Calculated properties

Crystal & Space group & Case & observed & Method & Remark & Result \\
\hline
platinum disulfide & - & neutral vacant S site in a sheet, under +2% of biaxial strain in its plane, 36-atom cell & - & DFT-PBEsol & doubtful & EA 5.01 eV \\
β-indium monoselenide & - & two-dimensional crystal, 2 layers & InSe (layered, R3m): electron affinity 4.45 eV (few layers) & DFT (LDA) & - & EA 5.00 eV \\
monoclinic ordered Hf$_{0.5}$Zr$_{0.5}$Se$_3$ & #6 & - & - & PBE+D3(BJ) & - & unit cell dimension a 5.328 Å; lattice parameter b 3.699 Å; lattice parameter c 9.330 Å; mass per unit volume 6.767 g cm⁻³; average nearest-neighbor distance 2.569 Å; conventional unit-cell parameter β 97.08 ° \\
ordered SnPtS$_2$Te$_{1.5}$Se$_{0.5}$ & - & two-dimensional crystal & - & rev-vdW-DF2 & doubtful & ionization potential 4.84 eV \\
Ti3Al & P63/mmc & Fe substituting for Al, 1 in 6 & - & DFT-PBEsol & doubtful: the moment doesn't fit the electron count, so bands are partly filled on this k-mesh & cell spin magnetic moment 3.382 μ_B; largest local magnetic moment (spin contribution) 2.231 μ_B \\
tetrarooseveltite (bismuth arsenate) & - & - & volume 12.58 Å³/atom (diffraction) & SevenNet-0 (machine-learned potential) & - & atomic volume 13.1 Å3/atom \\
monoclinic Mg$_3$CuCl$_8$ & #10 & two-dimensional crystal, 1 layer & - & PBE+D3(BJ) & - & cleavage energy 0.21 J m-2 \\
cubic Li$_2$AuGa & #216 & - & volume 14.81 Å³/atom (diffraction) & PET-OMat-S (machine-learned potential) & - & atomic volume 15.2 Å3/atom \\
(110)-oriented monoclinic NiCu surface & #12 & 9.5 Å film & - & WC & doubtful: it includes the strain energy of another functional's geometry & γ$_{surf}$ 2.76 J m-2 \\
(100)-oriented orthorhombic YCu$_2$ surface & #74 & 4.2 Å film & bulk YCu2 (Imma): band gap 0 eV (a metal, no gap) & DFT (LDA) & - & calculated energy gap 0.00 eV \\
triclinic Cd$_4$Hg$_2$S$_5$Te & #1 & neutral S interstitial, 24-atom cell, from the pure elements & - & PET-OMat-S (machine-learned potential) & - & formation enthalpy 1.15 eV \\
rock-salt PbTe & Fm-3m & Ga substituting for Pb, 1 in 16 & - & DFT-PBE & - & unit cell dimension a 6.523 Å; average distance from the dopant site to its 6 nearest neighbors 3.159 Å; relative change in mean atomic volume -1.404 % \\
(110)-oriented delta-hafnium nitride surface & - & 4.8 Å film & - & DFT-PBEsol & - & D(E) averaged from about 0.2 eV below to about 0.2 eV above E$_F$ 0.640 states/eV per atom \\
tetragonal GaAl$_2$As$_3$ & #119 & - & - & PET-OMat-S (machine-learned potential) & - & atomic volume 23.6 Å3/atom \\
hcp Sc & P63/mmc & Li substituting for Sc, 1 in 36 & - & DFT-PBEsol & - & substitutional energy 0.70 eV \\
CdIn4As4S & R3m & (11-20) surface, 6.5 Å film & - & PBE+D3(BJ) & - & ionization potential 5.03 eV \\